Computed values

## Sn2PbSi [P-6m2]
DFT (PBEsol) results
theoretical band gap: 0.00 eV

## Cs2SnBrCl3I2 [Fmm2], +3% biaxial strain in the (100) plane
r2SCAN meta-GGA results
theoretical band gap: 1.47 eV

## RhPt2Cu [Pmmm], on the lattice of CoPt2Cu
HSE06 hybrid DFT results
theoretical band gap: 0.00 eV

## LaCu4In [Cmmm]
r2SCAN+SOC results
theoretical band gap: 0.00 eV

## W2N (ditungsten nitride) [R-3m], at 8 GPa
HISS+SOC results
theoretical band gap: 0.00 eV

## LaY2Cu [P4/mmm]
HSE06 hybrid DFT results
theoretical band gap: 0.00 eV

## Ag2POF5 [Imm2], on the lattice of Ag2AsOF5
HSE06 hybrid DFT results
theoretical band gap: 3.72 eV

## RbLiSnCl6 [P312], at 3 GPa
DFT (PBEsol) results
theoretical band gap: 2.94 eV

## Sc2AlN3 [P-3m1], -1.5% biaxial strain in the (0001) plane, other dimensions held
HSE06 hybrid DFT results
theoretical band gap: 1.39 eV

## PdAlSb [F-43m]
HSE06 hybrid DFT results
theoretical band gap: 0.00 eV

## K2GeCl6 [I4/m], +4.5% shear strain between [100] and [001]
DFT (PBEsol) results
theoretical band gap: 2.02 eV

## CaNiRuSi2 [I-4m2]
r2SCAN-L results
theoretical band gap: 0.00 eV

## SrPbTi2O6 [Pmm2], on the lattice of CaPbTi2O6
HSE06 hybrid DFT results
theoretical band gap: 3.85 eV
experiment: Pb0.5Sr0.5TiO3 (alloy): optical gap 3.55 eV (film)

## Li2TiO3 (lithium metatitanate) [Imm2]
DFT (PBEsol) results
theoretical band gap: 2.56 eV

## 2H-SnS2 [P-3m1], at 3 GPa
HSE06+D3(BJ) results
theoretical band gap: 2.03 eV
experiment: SnS2 (2H, P-3m1) at ambient pressure: band gap 2.2 eV (indirect)

## tetragonal diplatinum silicide
HISS results
theoretical band gap: 0.00 eV

## Cu3Au-type VIr3, at 9 GPa
DFT (PBEsol) results
theoretical band gap: 0.00 eV

## Mo4B2SnGe [P-6m2]
HSE06 hybrid DFT results
theoretical band gap: 0.00 eV

## ZrTiS4 [P-3m1], -2.25% biaxial strain in the (0001) plane
PBEsol0 results
theoretical band gap: 1.51 eV

## Zn6S2Te3Se [Cm]
DFT-LDA results
theoretical band gap: 0.33 eV

## Al2BAs3 [Imm2], -0.5% biaxial strain in the (100) plane
HSE03 results
theoretical band gap: 1.25 eV

## Ta3Sn [Cmmm]
HSE06 hybrid DFT results
theoretical band gap: 0.00 eV
experiment: Ta3Sn (A15, Pm-3n): band gap 0 eV (a metal, no gap)

## Al2CO (aluminum monoxycarbide) [P-4m2], +1% biaxial strain in the (001) plane
DFT (PBEsol) results
theoretical band gap: 1.06 eV

## Si [C2/m]
HSE06 hybrid DFT results
theoretical band gap: 0.80 eV
experiment: Si (diamond cubic, Fd-3m): band gap 1.1 eV